Computed values

With PBE+D3(BJ), we obtain for Hf$_{2}$ZrS$_{5}$Se [P3m1] (+0.75% equibiaxial strain in (0001)) a volume of 22 Å³/atom.
With DFT-LDA, we obtain for Si$_{2}$SeCTe$_{5}$ [P3m1] (under 2 GPa) a volume of 23 Å³/atom.
Calculations on natrite (sodium carbonate) (+3% equibiaxial strain in (001)) with PET-OMAD-S (machine-learned potential) yield a volume of 12 Å³/atom. Experiment gives unstrained Na2CO3 (C2/m) a volume of 11.39 Å³/atom (110 K, diffraction).
Calculations on TiTaNb$_{2}$Co$_{8}$ [R3m] (+3% equibiaxial strain in (0001)) with DFT (r2SCAN) yield a volume of 13 Å³/atom.